PET-MAD-S 1.6 (machine-learned potential) gives zinc blende InN (-0.8% (001) biaxial strain) (remark: without LO-TO splitting) a highest zone-center phonon of 469 cm⁻¹. As measured, InN (F-43m) has a highest zone-centre phonon of 457 cm⁻¹ (film, Raman scattering). MACE-MPA-0+D3(BJ) (machine-learned potential) predicts that F3 In1 (Pm-3m) (remark: without LO-TO splitting) has a highest zone-center phonon of 521 cm⁻¹. SevenNet-l3i5 (machine-learned potential) gives As2 Ga1 In2 P1 (P3m1) (+2% strain applied along the [0001] axis) (remark: without LO-TO splitting) a highest zone-center phonon of 324 cm⁻¹. DFT (PBEsol) predicts that Cd5S2SeTe2 (R3m) (-2.25% uniaxial strain along [0001], other dimensions held) (remark: without LO-TO splitting) has a highest zone-center phonon of 284 cm⁻¹. DFT (PBE) predicts that β1-Ni3Si (remark: without LO-TO splitting) has a highest zone-center phonon of 319 cm⁻¹. DFT (PBEsol) predicts that PtTe2 (P-3m1) (-1.5% biaxial strain in the (10-10) plane) (remark: without LO-TO splitting) has a highest zone-center phonon of 179 cm⁻¹. Stillinger-Weber (force field) predicts that Cd1 Hg1 S1 Se1 (R3m) (+1.6% strain applied along the [0001] axis) (remark: without LO-TO splitting) has a highest zone-center phonon of 341 cm⁻¹. GFN1-xTB (tight binding) gives a 2D sheet of S2 W1 (remark: without LO-TO splitting) a highest zone-center phonon of 450 cm⁻¹. DFT (PBE) predicts that Bi1 Na1 O6 Ti2 (R3) (remark: without LO-TO splitting) has a highest zone-center phonon of 775 cm⁻¹. DFT (PBEsol) gives Ba1 O6 Sr1 Ti2 (Amm2) (+2.4% (001) biaxial strain) (remark: without LO-TO splitting) a highest zone-center phonon of 649 cm⁻¹. PET-OMat-S (machine-learned potential) gives Ag2 As2 Sr1 (P4/nmm) (remark: without LO-TO splitting) a highest zone-center phonon of 199 cm⁻¹. PBE+D3(BJ) predicts that rock-salt LiCl (Fm-3m) (+2% biaxial strain in the (001) plane, other dimensions held) (remark: without LO-TO splitting) has a highest zone-center phonon of 231 cm⁻¹. Experimentally, LiCl (Fm-3m) has a highest zone-centre phonon of 201 cm⁻¹ (film, far-infrared transmission). DFT (PBEsol) predicts that ordered AlAs0.75Sb0.25 (Cm) (remark: without LO-TO splitting) has a highest zone-center phonon of 366 cm⁻¹. PET-OMat-S (machine-learned potential) predicts that Co3 Pd1 (P-6m2) (remark: without LO-TO splitting) has a highest zone-center phonon of 279 cm⁻¹. PET-OMat-S (machine-learned potential) gives Cd4 Se5 Sn1 (I4/mmm) (remark: without LO-TO splitting) a highest zone-center phonon of 147 cm⁻¹. GFN1-xTB (tight binding) predicts that C3 N1 Ti4 (Pm-3m) (remark: without LO-TO splitting) has a highest zone-center phonon of 538 cm⁻¹. DFT (PBE) gives As1 Ga1 In1 P1 (Pmm2) (remark: without LO-TO splitting) a highest zone-center phonon of 308 cm⁻¹. MACE-MPA-0 (machine-learned potential) gives VMoCSi (P3m1) (remark: without LO-TO splitting) a highest zone-center phonon of 555 cm⁻¹. DFT (PBE) predicts that Ba2 O6 Sc1 Ta1 (P4/mmm) (+1% (110) biaxial strain) (remark: without LO-TO splitting) has a highest zone-center phonon of 696 cm⁻¹. DFT (PBE) predicts that Se2 Sn1 Zn1 (R-3m) (remark: without LO-TO splitting) has a highest zone-center phonon of 149 cm⁻¹. r2SCAN meta-GGA predicts that Co3 Ge1 Ir1 Si3 (R3) (at 10 GPa) (remark: without LO-TO splitting) has a highest zone-center phonon of 439 cm⁻¹. DFT (PBE) gives Al1 Au1 Te2 (R-3m) (remark: without LO-TO splitting) a highest zone-center phonon of 238 cm⁻¹. GFN1-xTB (tight binding) predicts that wurtzite GaAs (P63mc) (+1.2% (0001) biaxial strain) (remark: without LO-TO splitting) has a highest zone-center phonon of 208 cm⁻¹. Experiment gives GaAs (P63mc) a highest zone-centre phonon of 267 cm⁻¹ (nanostructure, Raman scattering at room temperature). DFT (PBEsol) gives chalcopyrite CdSiAs2 (remark: without LO-TO splitting) a highest zone-center phonon of 381 cm⁻¹. PET-OMat-S+D3(BJ) (machine-learned potential) predicts that CdCl2-type NiCl2 (R-3m) (remark: without LO-TO splitting) has a highest zone-center phonon of 262 cm⁻¹. MEAM (force field) predicts that Li1 Mg7 (P-6m2) (+0.5% (0001) biaxial strain) (remark: without LO-TO splitting) has a highest zone-center phonon of 245 cm⁻¹. rigid-ion Morse (force field) predicts that alpha-LiAlO2 (+1.6% strain applied along the [1-100] axis) (remark: without LO-TO splitting) has a highest zone-center phonon of 842 cm⁻¹. r2SCAN meta-GGA gives Ag1 Mg2 Pd1 (P4/mmm) (+3.6% (110) biaxial strain) (remark: without LO-TO splitting) a highest zone-center phonon of 262 cm⁻¹. DFT (PBEsol) gives Ge3 N4 (I-43d) (remark: without LO-TO splitting) a highest zone-center phonon of 834 cm⁻¹. When Ge3 N4 (Fd-3m) is measured, the highest zone-centre phonon is 854 cm⁻¹ (polycrystal, Raman). PET-OMat-S+D3(BJ) (machine-learned potential) gives Ge2 S7 Se1 Sn2 (P3m1) (remark: without LO-TO splitting) a highest zone-center phonon of 379 cm⁻¹. PET-OMat-S (machine-learned potential) predicts that Fe1 O6 Ru1 Ti2 (R3) (remark: doubtful: it relaxed to a cell whose proportions differ from the given one's by over 8%; without LO-TO splitting) has a highest zone-center phonon of 633 cm⁻¹. PET-OMat-S (machine-learned potential) gives SnSi5 (I-4m2) (on the lattice of GeSi5) (remark: without LO-TO splitting) a highest zone-center phonon of 516 cm⁻¹.